Simulation summary

CGeSi2 [#156] by PBE -> unit-cell edge length a 3.536 Å, lattice parameter c 5.969 Å
AsPTa, (100)-oriented slab, film thickness ~12 Å, plane indexed on the ordered lattice by r²SCAN -> theoretical Eg 0.00 eV
cuprite cuprous oxide(1 1 1), film 4.9 angstroms in thickness by PBEsol -> E_vac − E_CBM 4.44 eV [experiment: Cu2O (cuprite, Pn-3m): electron affinity 3.1 eV (300 K, approximate value)]
zinc-blende GaN [F-43m] by PBE -> highest Γ-point phonon frequency of the simulation cell 645.8 cm-1
HfS2SnTe2 [#156], substitutional gallium on the tin site, -0.5% biaxial strain in the (0001) plane, 1/4 doping by rev-vdW-DF2 -> energy of substitution -0.67 eV
2H-molybdenum diselenide [#194], substitutional chromium on the molybdenum site, 1 of 8 replaced by rev-vdW-DF2 (remark: doubtful) -> unit-cell edge length a 3.292 Å, lattice parameter c 13.00 Å, mean dopant–neighbour distance over the 6 closest atoms 2.463 Å, relative change in volume per atom -0.940 %
In3GaTe4 [Pm], sheet, 2 layers by r²SCAN+D3(BJ) (remark: doubtful) -> VBM depth below vacuum 5.32 eV
Ca2NF [R-3m] by PBE -> unit-cell edge length a 3.539 Å, lattice parameter c 17.44 Å, density 2.980 g/cm^3, mean nearest-neighbor separation 2.455 Å, shortest nearest-neighbor distance 2.398 Å
Ga7Pt3 [#229] by r²SCAN+SOC -> average DOS within approximately ±0.4 eV of the Fermi level 0.234 states/eV per atom
PtSeTe [P3m1] by PBE -> average DOS within approximately ±0.2 eV of the Fermi level 0.332 states/eV per atom
Ga2N3PSc2 [#139] by PBE -> density 4.910 g/cm^3, mean nearest-neighbor separation 2.253 Å, unit-cell edge length a 4.597 Å, lattice parameter c 9.678 Å, mean bond length at the N site for 6-fold coordination 2.317 Å, mean bond length at the P site for 6-fold coordination 2.422 Å
NZr2(1 0 0) [#136], film 8.1 angstroms in thickness by PBEsol -> surface energy per unit area 2.57 J/m2
As2GaLiNa2(1 1 0) [#64], film 13.9 angstroms in thickness by MACE-MPA-0 (machine-learned potential) -> surface energy per unit area 0.51 J/m2
rock-salt cesium chloride(1 1 0), film 7.3 angstroms in thickness by PBEsol -> mean nearest-neighbor separation 3.385 Å, z_max − z_min of the slab's atomic positions 4.708 Å, shortest nearest-neighbor distance 3.384 Å
Au2S3 [Fdd2], (010) surface, 10.6 Å film by PBEsol -> mean nearest-neighbor separation 2.331 Å
beta-GaAlO3 [C2/m] by PBE -> enthalpy of formation -2.43 eV per atom
As2GaIn2P [#44] by PBE -> highest Γ-point phonon frequency of the simulation cell 306.3 cm-1, formation energy referenced to the Imm2 phases of Ga3PAs2 and In3PAs2 18.58 meV atom⁻¹
HfNa2O4Zn(0 1 0) [#12], film 7.8 angstroms in thickness by PBEsol -> theoretical minimum direct energy gap 1.773 eV
niobium diselenide (NbSe2) [#194], two-dimensional structure, 3 ML by optB88-vdW -> E_vac − EF 5.75 eV [experiment: NbSe2 (P63/mmc): work function 5.9 eV]
Hg2S5Zn3(11-20) [#160], film 5.9 angstroms in thickness by rev-vdW-DF2 -> VBM depth below vacuum 6.11 eV
C49 zirconium disilicide(0 0 1), film 7.4 angstroms in thickness by SevenNet-0 (machine-learned potential) -> surface energy per unit area 1.72 J/m2
lithium zirconium nitride (Li2ZrN2) [#164], neutral missing lithium atom, 45-atom supercell by PBE -> mean outward relaxation of the nearest neighbours around the defect -0.080 Å, maximum change in position of a host atom 0.274 Å
As2BeGe [#160] by LDA (remark: without LO-TO splitting) -> top zone-centre optical mode 537 cm-1
Al3Pt2 [#164] by PBE -> average DOS within approximately ±0.4 eV of the Fermi level 0.195 states/eV per atom
CPbSiSn [#25], two-dimensional structure, 2 ML by rev-vdW-DF2 -> average DOS within approximately ±0.2 eV of the Fermi level 0.274 states/eV per atom
tetragonal silicon disulfide(1 1 0), film 10.0 angstroms in thickness by HSE06@PBE -> theoretical Eg 3.58 eV
As4CoCu(1 1 0) [#2], film 5.8 angstroms in thickness by PBE -> E_vac − EF 4.68 eV
MoN2W [#194], neutral boron interstitial, 32-atom supercell by PBEsol -> maximum change in position of a host atom 0.590 Å
Li2NbO6Ta [#146] by revPBE -> mean atomic volume 11.2 A^3/atom
CdMgTe2(11-20) [#156], film 6.8 angstroms in thickness by HSE06@PBE -> theoretical minimum direct energy gap 2.990 eV
ZrTiN2 [Pmmn], (010) surface, 6.7 Å film by PBE -> E_vac − EF 2.54 eV
SSeW [#156] by PBE+D3(BJ) -> mean atomic volume 18.6 A^3/atom